Simulation summary

[optB86b-vdW] WReSe4 in Pmmn, ultrathin sheet, layer count 1: electronic density of states near the Fermi level (within about 0.2 eV) = 0.420 states/eV per atom
[optB88-vdW] AuAl7 in Fm-3m, In incorporated on the Al sublattice (In_Al) (next to 12 Al), 1/56 substitution (remark: doubtful: it includes the strain energy of another functional's geometry): substitution energy E_sub = 0.97 eV
[r2SCAN+SOC] Pt5Al (110) surface in P4/mmm, d_slab = 3.9 Å (remark: doubtful: it includes the strain energy of another functional's geometry): surface energy per unit area = 1.96 J m⁻²
[TM] BaSrTe2 (11-20) surface in R3m, d_slab = 7.0 Å: valence band maximum below the vacuum level = 4.05 eV
[r2SCAN+D3(BJ)] Hf3S2Se2Te2 in C2, ultrathin sheet, layer count 1: electron effective mass m* = 0.37 m0
[r2SCAN] SrRhAl4Si2 in P4/mmm, Tl incorporated on the Al sublattice (Tl_Al), 1/16 substitution: lattice parameter a = 4.230 Å, unit cell dimension c = 8.360 Å, mean distance between the dopant and its 9 nearest neighbours = 2.877 Å, volume change per atom = 1.811 %
[PBEsol] Hf2N2Se (100) surface in Immm, d_slab = 7.1 Å: conduction band minimum below the vacuum level = 2.65 eV
[HSEsol] ScNiCu (100) surface in Cmcm, d_slab = 7.9 Å: vacuum work function = 3.96 eV
[PET-OMat-S (machine-learned potential)] YIrBi (10-10) surface in P-62m, d_slab = 6.6 Å: surface energy per unit area = 0.91 J m⁻²
[r2SCAN+D3(BJ)] alpha-La2W2O9, Hf incorporated on the La sublattice (Hf_La) (site 2 of 2), 1/4 substitution (remark: doubtful: the result may have an error that comes from the set-up or the analysis): highest spin moment of any atom = 0.224 Bohr magnetons
[LDA] purple gold (AuAl2), Ga incorporated on the Al sublattice (Ga_Al), 1/16 substitution: electronic density of states near the Fermi level (within about 0.4 eV) = 0.291 states/eV per atom
[PBEsol] HfZr4N in P-1 (remark: doubtful: it relaxed to a cell whose proportions differ from the given one's by over 8%): elastic-constant Debye temperature T_D = 337.5 K
[HSEsol] TiAl2 in P63/mmc: electronic density of states near the Fermi level (within about 0.4 eV) = 0.281 states/eV per atom
[HSE06@PBE] lithium fluoride in I4/mmm, neutral F vacancy defect (v_F), 32-atom supercell at -1.6% (001) epitaxial strain: theoretical largest eigenvalue gap in the neighborhood of the Fermi level = 7.109 eV, theoretical occupied-unoccupied gap = 2.542 eV, total spin magnetic moment of the cell = 1 Bohr magnetons, highest spin moment of any atom = 0.028 Bohr magnetons; vs experimental value: undoped LiF (Fm-3m): band gap = 13.6 eV (direct, at zone centre)
[r2SCAN] Sc8Si3Te4Se in R-3m, W incorporated on the Sc sublattice (W_Sc) (next to 3 Si and 3 Te), 1/16 substitution: electronic density of states near the Fermi level (within about 0.4 eV) = 0.386 states/eV per atom
[PBEsol] Mg2RhAl4Ge2 in C2/m, Zn incorporated on the Al sublattice (Zn_Al), 1/16 substitution: lattice parameter a = 5.702 Å, unit-cell edge length b = 5.695 Å, unit cell dimension c = 10.21 Å, mean distance between the dopant and its 11 nearest neighbours = 2.793 Å, volume change per atom = -0.476 %
[HISS+SOC] HgZn4STe4 (11-20) surface in R3m, d_slab = 8.5 Å: valence band maximum below the vacuum level = 5.83 eV
[r2SCAN+rVV10] SrLaAu3 (001) surface in Cmcm, d_slab = 9.1 Å: theoretical band gap = 0.00 eV
[rVV10] TaWSe3Te in Imm2, neutral Se vacancy defect (v_Se) (site 2 of 3), 24-site supercell: electronic density of states near the Fermi level (within about 0.4 eV) = 0.478 states/eV per atom
[PBEsol] strontium yttrium oxide in Fd-3m: ε_∞ (isotropic average) = 3.799, directionally averaged long-wavelength refractive index = 1.949, signed birefringence (n_ε − n_ω) = 0.000
[r2SCAN+SOC] HfTa2C2 in Immm, neutral antisite Ta on the Hf sublattice (Ta_Hf), 35-site supercell: electronic density of states near the Fermi level (within about 0.4 eV) = 0.305 states/eV per atom
[r2SCAN+rVV10] nickel dioxide in P6_3mc, ultrathin sheet, 4-layer: conduction band minimum below the vacuum level = 7.12 eV
[LDA] PtPd2Al (101) surface in I4/mcm, d_slab = 8.9 Å: theoretical band gap = 0.00 eV
[r2SCAN] Ti6C2N (101) surface in P4_2/mnm, d_slab = 8.7 Å: surface energy per unit area = 3.02 J m⁻²
[HLE16] trirutile nickel tantalate (100) surface, d_slab = 7.1 Å: net magnetization = 0.22 Bohr magnetons per atom
[HSE06] potassium chromium disulfide (11-20) surface in P-3m1, d_slab = 7.2 Å: net magnetization = 0.75 Bohr magnetons per atom
[SOGGA] K6CdTe4 in P63mc, neutral Cd vacancy, 44-atom cell: theoretical largest eigenvalue gap in the neighborhood of the Fermi level = 1.489 eV, theoretical occupied-unoccupied gap = 0.000 eV; vs experimental value: undoped K6CdTe4 (P63mc): band gap = 2.51 eV (powder, optical)
[r2SCAN] wurtzite InN in P63mc, Se substituting for In, 1 in 24: substitution energy E_sub = 4.52 eV
[TM] CaHfIr in P4/nmm, (100) surface, 6.7 Å film (remark: doubtful: it includes the strain energy of another functional's geometry): surface energy per unit area = 1.52 J m⁻²
[SCAN+rVV10] CaScSe2 in P4/mmm, Hf incorporated on the Ca sublattice (Hf_Ca), 1/8 substitution (remark: doubtful: it includes the strain energy of another functional's geometry): substitution energy E_sub = 2.63 eV
[r2SCAN] CaH4SeO6 in C2/c: formation energy from the elements = -1.45 eV per atom; vs experimental value: formation enthalpy = -407.9 kcal/mol (298 K)
[optB88-vdW] 1T-niobium disulfide in P-3m1, Li incorporated on the Nb sublattice (Li_Nb), 1/9 substitution: electronic density of states near the Fermi level (within about 0.4 eV) = 0.407 states/eV per atom